With SOGGA, we obtain for Hg5SSeTe3 in R3m, No. 160 (+2% axial strain in the [0001] direction) a strain energy of 2.202 meV/atom and a uniaxial stress (tension positive) of 1.156 GPa. Calculations on intermetallic TiMo2Ru in Immm, No. 71 with SOGGA yield a DOS within ~0.2 eV of E_F of 0.642 states/eV per atom and an average band velocity magnitude at E_F of 5.595 10⁵ m/s. With TM, we obtain for Hf2ZrTiSi2 in Fmm2 a ΔE_f of -0.83 eV per atom. With DFT (LDA), we obtain for Cs2Pb2Br3Cl3 in Cm, No. 8 (remark: doubtful: it relaxed to a cell whose proportions differ from the given one's by over 8%) a B_0 of 25 GPa. Calculations on Ga4Te3Se in P3m1 (+0.75% shear strain between [0001] and [11-20]) with rVV10 yield a strain energy of 0.042 meV/atom and a σ_shear of 0.059 GPa. With r2SCAN+D3(BJ), we obtain for δ-AuSn (+1% axial strain in the [1-100] direction) a DOS within ~0.2 eV of E_F of 0.319 states/eV per atom and an average band velocity magnitude at E_F of 11.98 10⁵ m/s. Calculations on beryllium tin lead phosphide (Be2SnPbP4) in I-4, No. 82 with PET-OMAD-S (machine-learned potential) yield a lowest optical phonon frequency at Γ (imaginary shown as negative) of 84.84 cm-1. Calculations on intermetallic LaAg4 in I4/mmm, No. 139 with DFT-PBEsol yield a DOS within ~0.2 eV of E_F of 0.424 states/eV per atom, an unscreened plasma energy averaged over polarisation directions of 4.864 eV, a Drude plasma frequency for light polarized in the basal plane of 5.080 eV, a ħω_p,c of 4.401 eV, a ρ_0λ averaged over transport directions of 14.92 10⁻¹⁶ Ω m² and a ρλ figure of merit for basal-plane transport of 13.74 10⁻¹⁶ Ω m². Calculations on SrCa3Te2S2 in Cmmm, No. 65 with PET-MAD-S 1.6 (machine-learned potential) yield a volume of 29.0 A^3/atom. With MACE-MPA-0+D3(BJ) (machine-learned potential), we obtain for lithium metaborate in C2/c, No. 15 a ΔE_f of -2.48 eV per atom. As measured, LiBO2 (P21/c) has a formation enthalpy of -1032.2 kJ/mol, or -2.6745 eV/atom (298.15 K). Calculations on CsKAg2ZrS4 in P2, No. 3 (+1.2% biaxial strain parallel to (010)) with r2SCAN+D3(BJ)-ATM yield a strain energy of 1.403 meV/atom and a half-trace of the in-plane stress tensor (compression negative) of 0.662 GPa. With DFT (r2SCAN), we obtain for Mg2SeS in P4/mmm, No. 123 (3:3 superlattice) a calculated density of 3.492 g/cc, a mean distance to the closest neighbouring atom of 2.603 angstrom, an a-axis lattice constant of 3.775 angstrom, a cell parameter along the c axis of 15.98 angstrom, an average nearest-neighbor distance around Se (CN = 6) of 2.697 angstrom and an average nearest-neighbor distance around S (CN = 6) of 2.638 angstrom. With DFT (r2SCAN), we obtain for intermetallic NiCu3 in I4/mmm, No. 139 an a-axis lattice constant of 3.571 angstrom, a cell parameter along the c axis of 6.981 angstrom, a calculated density of 9.301 g/cc, a mean distance to the closest neighbouring atom of 2.497 angstrom and a shortest Ni nearest-neighbor distance of 2.497 angstrom. Calculations on intermetallic Ag5In in P-62m, No. 189 with r2SCAN+rVV10 yield a DOS within ~0.2 eV of E_F of 0.258 states/eV per atom. With DFT (r2SCAN), we obtain for Hg3Zn5S5Se3 in P3m1 (+2.4% biaxial strain in the (0001) plane) a lattice strain Δd/d_0 of the (0001) planes of -1.651 %. Calculations on B6PAs3Sb2 in P3m1, No. 156 with DFT-PBEsol yield a B_0 of 129 GPa. With PET-MAD-S 1.6+D3(BJ) (machine-learned potential), we obtain for aluminum gallium phosphide (AlGa3P4) in P3m1, No. 156 (shear strain of +3.6% between the [0001] and [1-100] directions) a lowest optical phonon frequency at Γ (imaginary shown as negative) of 66.20 cm-1. Calculations on NiAs-type titanium monoselenide in P63/mmc, No. 194 (+2% equibiaxial strain in (11-20), other strain components zero) with HISS yield a calculated band gap of 0.00 eV. Calculations on intermetallic BaCa2Mg in P4/mmm, No. 123 with r2SCAN+SOC yield a ΔE_f of 0.00 eV per atom. Calculations on MnP-type PdSi in Pnma with PET-OMat-S (machine-learned potential) yield a volume of 15.1 A^3/atom. Measurements on it find a volume of 14.65 Å³/atom (diffraction). With mBEEF, we obtain for zirconium vanadium iodide (ZrVI6) in P-31m, No. 162 (under 8 GPa pressure) (remark: not the ground state) a net magnetic moment μ of 0.38 μ_B/atom. Calculations on strontium cobalt phosphide (SrCo2P2) in P3221, No. 154 (using the SrIr2P2 cell parameters) with PBE0-1/3 (remark: doubtful) yield a calculated band gap of 1.49 eV. With hybrid DFT (HSE06), we obtain for intermetallic Rh2In3 in P-3m1, No. 164 (-2.4% axial strain in the [0001] direction) a volume of 18.9 A^3/atom. Calculations on cobalt hafnium zirconium silicide (Co4HfZrSi4) in Cmmm, No. 65 with DFT (r2SCAN) yield an intrinsic resistivity at 300 K of 12.5 μΩ·cm. Calculations on intermetallic Nb2Ru in P-3m1, No. 164 with r2SCAN-L yield a ΔE_f of -0.25 eV per atom. With vdW-DF-cx, we obtain for CZTS in I-4, No. 82 (-1.5% axial strain in the [001] direction) a volume of 20.1 A^3/atom. Experimentally, unstrained Cu2ZnSnS4 (I-4) has a volume of 20.02 Å³/atom (293 K, diffraction). With r2SCAN+D3(BJ)-ATM, we obtain for K2NaLiZn2Te4 in C222, No. 21 an average electron effective mass of 0.20 m0. Calculations on lithium strontium arsenide (LiSrAs) in P4/nmm, No. 129 with DFT-PBEsol yield a Debye characteristic temperature from elastic data of 316.6 K. With HISS+SOC, we obtain for intermetallic HfNiCuIn in F-43m, No. 216 (-3% biaxial strain parallel to (001)) a calculated band gap of 0.00 eV. With HSE03, we obtain for yttrium indium sulfide (YInS2) in R-3m, No. 166 an average electron effective mass of 0.94 m0. Calculations on Sn2TiSiO6 in R3 with r2SCAN+rVV10 yield a calculated density of 4.747 g/cc, a mean distance to the closest neighbouring atom of 1.870 angstrom, an a-axis lattice constant of 4.899 angstrom, a cell parameter along the c axis of 20.67 angstrom and a mean distance d_avg of the 6 nearest atoms from the Ti site of 1.941 angstrom. With DFT (LDA), we obtain for hafnium germanate in Cmmm, No. 65 a calculated lowest direct bandgap of 1.547 eV.